DFT results

[PBEsol] tetragonal barium tin oxide (Ba3SnO4) (I4/mmm, no. 139): elastic constant C33 = 93.48 GPa, elastic constant C44 = 14.91 GPa, Poisson's ratio (Hill average) = 0.310, longitudinal speed of sound in a polycrystal = 4.162 km/s, transverse speed of sound in a polycrystal = 2.184 km/s, elastic Debye temperature = 271.3 K
[r2SCAN] CuPN2 (I-42d), -0.8% biaxial strain in the (110) plane: volume = 9 Å³ per atom
[PET-OMat-S (machine-learned potential)] cubic barium silicide (BaSi2) (P4332, no. 212), +2.4% biaxial strain in the (001) plane (remark: without LO-TO splitting): highest zone-center phonon frequency = 321 cm⁻¹ [expt.: BaSi2 (orthorhombic, Pnma): highest zone-centre phonon 486 cm⁻¹ (film, Raman microscopy)]
[HSE06+D3] W4S6TeSe (Cm): theoretical band gap = 1.6 eV
[PET-OMAD-S (machine-learned potential)] monoclinic Cd2MgHg2ZnS6 (Cm, no. 8), -2% biaxial strain in the (001) plane: volume = 23 Å³ per atom
[HSE06] trigonal K3HCl2 (P-3m1, no. 164), -0.75% uniaxial strain along [11-20]: theoretical band gap = 4.7 eV
[PBEsol] rock-salt BaO: theoretical band gap = 1.8 eV [expt.: band gap 3.98 eV (NaCl structure, 2 K, direct, at X)]
[AK13] tetragonal NaAgZnSiTe4 (I-4, no. 82): mean electronic relative permittivity = 6.223, long-wavelength refractive index (mean over directions) = 2.495
[HSE06] Hf7Ir (I4/mmm): formation energy = -0.1 eV per atom
[OFR2] tetragonal intermetallic NbRhCu (I4mm, no. 107): theoretical band gap = 0.0 eV
[GFN1-xTB (tight binding)] tetragonal intermetallic PdAg8 (I4/mmm, no. 139) (remark: without LO-TO splitting): highest zone-center phonon frequency = 151 cm⁻¹
[r2SCAN] rhombohedral lithium lanthanum iron oxide (LiLa2FeO6) (R-3, no. 148) (remark: not the ground state): formation energy = -2.8 eV per atom
[HSEsol] Zr6Nb (R-3): theoretical band gap = 0.0 eV
[r2SCAN] Zn6SeTe5 (R3): mean electron effective mass = 0.13 electron masses
[MN12-SX] rhombohedral GaAl4P3As2 (R3m, no. 160): theoretical band gap = 1.8 eV
[PBEsol] tetragonal BaMn2PAs (I4mm, no. 107): elastic constant C13 = 64.29 GPa, elastic constant C33 = 116.2 GPa, elastic constant C44 = 55.21 GPa, largest spin moment on one atom = 1.569 μB, Poisson's ratio (Hill average) = 0.267, longitudinal speed of sound in a polycrystal = 4.908 km/s
[SCAN+rVV10] trigonal SbGa3N3As (P3m1, no. 156): formation energy = 0.0 eV per atom
[PBEsol0] rhombohedral magnesium lead sulfide (Mg2Pb3S5) (R-3m, no. 166): theoretical smallest direct gap = 1.798 eV
[r2SCAN0] monoclinic rubidium iron sulfide (RbFeS2) (C2/c, no. 15), on the lattice of RbFeSe2: net magnetic moment = 0.0 μB per atom
[BEEF-vdW] ZrPd2 (Fddd): formation energy = -0.7 eV per atom
[PBEsol] hexagonal barium rhodium silicide (BaRh6Si4) (P-6m2, no. 187): bulk modulus = 193 GPa
[CHGNet 0.3.0 (machine-learned potential)] monoclinic Cu2HgSiS4 (Pc, no. 7): volume = 20 Å³ per atom
[HSE06] triclinic Ga3Sb2As (P-1, no. 2): volume = 27 Å³ per atom
[MVS] monoclinic La3Bi6SbAs2 (C2/m, no. 12), +1% biaxial strain in the (010) plane: density of states within about 0.4 eV of the Fermi level = 0.556 states/eV per atom